Computed values

Crystal & Symmetry & Case & Theory & Remark & Volume [Å³/atom] & experiment \\
\hline
UPt2P2 & P4/nmm & - & HISS & - & 17.0 & - \\
trigonal Cd1 Te2 Zn1 & P3m1 & - & PBEsol & - & 31.1 & - \\
In2O2Te & I4/mmm & - & SevenNet-0 (machine-learned potential) & - & 17.8 & - \\
rhombohedral Ba1 Hg1 Zn2 & R3m & - & r2SCAN & doubtful & 26.6 & - \\
tetragonal Au1 Fe1 Rh1 & P4/nmm & - & MACE-MPA-0 (machine-learned potential) & - & 15.0 & - \\
YRu4Si6 & I-42m & - & r2SCAN & - & 16.1 & - \\
MnFeZrGe2 & I-4m2 & at 6 GPa & SevenNet-l3i5 (machine-learned potential) & - & 14.7 & - \\
orthorhombic S4 V1 W1 & Cmm2 & - & optB88-vdW & - & 18.2 & - \\
orthorhombic O1 S8 & Pca2$_1$ & at 2 GPa & MACE-MPA-0+D3(BJ) (machine-learned potential) & - & 21.8 & O1 S8 (Pca21) at ambient pressure: volume = 23.66 Å³/atom (diffraction) \\
NbMnAl & P63/mmc & spins alternating (11-20) planes & HSE06 & - & 16.3 & - \\
AgNi2IO6 & R3 & - & PBEsol & not the ground state & 11.4 & - \\
orthorhombic Ag1 In2 Ni2 Pd1 & Cmmm & - & PBEsol & - & 17.5 & - \\
tetragonal C1 Co2 Li1 Rh1 & P4/mmm & - & SevenNet-0 (machine-learned potential) & - & 11.3 & - \\
Sn4H8N2S2 & C2/c & -2% biaxial strain in the (001) plane & rVV10 & - & 15.9 & - \\
trigonal O4 Si1 Sn1 & P312 & +3% biaxial strain in the (0001) plane & PBEsol & - & 20.4 & - \\
C18H10Cl2As2O4 & P21/c & - & r2SCAN+D3(BJ) & - & 11.3 & - \\
rhombohedral Na2 P1 Rb1 & R3m & - & r2SCAN & - & 32.5 & - \\
monoclinic Na2 Se5 & C2/m & - & PBEsol & - & 24.1 & - \\
tetragonal Hg2 Te7 Zn5 & I$\bar{4}$m2 & - & r2SCAN & - & 30.4 & - \\
tetragonal Nb1 O4 Sc1 & I4$_1$/amd & - & WC & - & 12.9 & - \\
Pb3O4 & Pbam & -0.5% biaxial strain in the (001) plane & PBEsol & - & 16.5 & unstrained Pb3O4 (P42/mbc): volume = 18.20 Å³/atom (293 K, diffraction) \\
MnCu3Fe6Al6 & C2 & -0.5% biaxial strain in the (010) plane & PET-OMat-S (machine-learned potential) & - & 12.0 & - \\
orthorhombic Hg1 Pb3 Se2 Te2 & Cmmm & +1.2% biaxial strain in the (010) plane & vdW-DF2 & - & 35.6 & - \\
orthorhombic Pd5 Zn3 & Cmmm & +3% biaxial strain in the (010) plane & PET-MAD-S 1.6 (machine-learned potential) & - & 14.6 & - \\
Ca2Ni6Cu3Ag & Imm2 & - & PBEsol & - & 14.1 & - \\
cubic Co2 Si1 V1 & Fm$\bar{3}$m & - & HSE06 & - & 11.2 & - \\
orthorhombic Bi1 Sb1 Se5 Sn2 & Cmc2$_1$ & - & PET-OMat-S (machine-learned potential) & - & 31.1 & - \\
Fe3Co4Pd & Pm & -0.75% biaxial strain in the (001) plane & PET-OMat-S (machine-learned potential) & - & 11.9 & - \\
KLaRu2O6 & C2/m & - & PBEsol & - & 16.7 & - \\
tetragonal Al6 Co1 La1 & P4/mmm & - & r2SCAN & - & 18.5 & - \\
B2PAs & I-42d & - & r2SCAN+rVV10 & - & 12.6 & - \\
rhombohedral Bi1 O6 Sb1 Sr2 & R$\bar{3}$ & - & PBEsol & - & 14.8 & - \\